First-principles data

formula  symmetry  case  expt.  functional  remark  result
ZrCuSiAs  P4/nmm  (100) surface, 7.3 Å film  -  PBE  -  density of states within about 0.2 eV of the Fermi energy 0.525 states/eV per atom
ordered Mg0.75Zn0.25O  Pm, #6  neutral Zn on the Mg site (Zn(Mg)) (site 2 of 3), 32-atom cell  -  HSE06@PBE  -  calculated largest eigenvalue gap in the neighborhood of the Fermi level 4.209 eV; calculated electronic gap between occupied and empty levels 4.209 eV
GaAl2As3  I-4m2  (100) surface, 8.0 Å film  -  PBEsol  -  mean nearest-neighbor separation 2.443 Å; separation of the film's two opposite outermost atomic planes 6.564 Å; separation of the closest pair of atoms 2.430 Å
Ge6 Pb1 Sn1  P3m1, #156  Ga substitutional on Ge (Ga(Ge)) (site 4 of 6), 1 in 24  -  LDA  -  energy of substitution -0.25 eV
ordered TiTe0.25S0.75  P-6m2, #187  -  -  LDA (VWN)  -  density of states within about 0.4 eV of the Fermi energy 0.729 states/eV per atom
Ga3 P2 Sb1  P3m1, #156  S substitutional on P (S(P)) (site 4 of 4), 1 in 12  -  PBE  -  energy of substitution 0.22 eV
Al1 As3 Ga4 Sb2  Cm, #8  -  -  r²SCAN  -  ΔH_f -0.37 eV/atom
As1 I1 Mg2  R3m, #160  (11-20) slab, 6.7 Å film  -  PBE+D3  -  VBM depth below vacuum 4.97 eV
hcp Zn  -  (10-10) slab, 6.8 Å film  -  LDA (VWN)  doubtful  density of states within about 0.4 eV of the Fermi energy 0.321 states/eV per atom
Ge3 Si2 Sn1  Pmn21, #31  B substitutional on Si (B(Si)) (site 1 of 2), 1 in 8  -  rev-vdW-DF2  -  calculated electronic gap between occupied and empty levels 0.000 eV
C2 Ge1 Si6 Sn3  P3, #143  neutral Si on the C site (Si(C)) (site 1 of 2), 36-atom cell  -  PBEsol  -  mean outward NN displacement Δr around the defect 0.337 Å; displacement d_max of the most displaced host atom 0.345 Å
In1 Li1 O2  R-3m, #166  -  -  PBEsol  -  conduction-band effective mass 0.32 m₀
Zr  -  (11-20) slab, about 8 Å thick, with Sc for the outermost Zr  -  WC  -  WF 2.19 eV
S1 Se1 Zr1  R3m, #160  two-dimensional structure, 1 layer  S1 Se1 Zr1 (P-3m1): band gap 1.46 eV (single crystal, n-type, approximate)  LDA  -  calculated energy gap 0.78 eV
CuNi3  Pm-3m  -  -  MACE-MPA-0 (machine-learned potential)  -  incompressibility 181 GPa
MgCdSe2  P3m1  (11-20) surface, 6.4 Å film  -  PET-OMAD-S (machine-learned potential)  -  surface energy per unit area 0.40 J/m2
PtIrPd2Ge2Si2  Pm  -  -  MACE-MPA-0 (machine-learned potential)  -  Voigt–Reuss–Hill shear modulus 57.85 GPa; isotropic Young's modulus in the Voigt–Reuss–Hill (VRH) scheme 153.9 GPa; highest zone-center phonon frequency of the computed cell 330.4 cm-1; energy relative to the composition-weighted average of PtPd3Ge2Si2 and PtIr3Ge2Si2 in their Pm forms -1.143 meV/atom; Poisson's ratio ν_H in the Hill approximation 0.330; isotropic aggregate V_P 4.627 km/s
InGaAl4As6  P2  Sn substituting for As (next to 4 Al), 1 in 12  -  PBEsol  -  energy of substitution 2.04 eV
InI  Cmcm  (001) surface, 9.3 Å film  -  HSE06@PBE  -  calculated smallest valence-to-conduction band gap at the same k-point 2.332 eV
Bi1 In1 Sb2 Te6  Cm, #8  -  -  PBE+D3(BJ)  -  a 20.01 Å; b 4.306 Å; c lattice constant 7.429 Å; volumetric mass density 6.976 g/cm³; mean nearest-neighbor separation 3.011 Å; conventional unit-cell parameter β 97.44 °
Cl4 H2 Mg3  I4/mmm, #139  -  -  PET-OMat-S (machine-learned potential)  -  C44 8.34 GPa; Poisson's ratio ν_H in the Hill approximation 0.268; isotropic aggregate V_P 4.947 km/s; isotropic aggregate V_S 2.786 km/s; Debye temperature from elastic constants 327.6 K
Mo2 Nb1  P-3m1, #164  Ta substitutional on Nb (Ta(Nb)), 25% Ta  -  revTPSS  -  density of states within about 0.4 eV of the Fermi energy 0.569 states/eV per atom
KNbO3  Amm2  -  volume 12.94 Å³/atom (diffraction)  PET-MAD-S 1.6 (machine-learned potential)  -  V/N 13.1 Å3/atom
Br2 Cr1 Ga1 S2  Pmm2, #25  -  -  LDA  -  magnetization M 0.50 μ_B/atom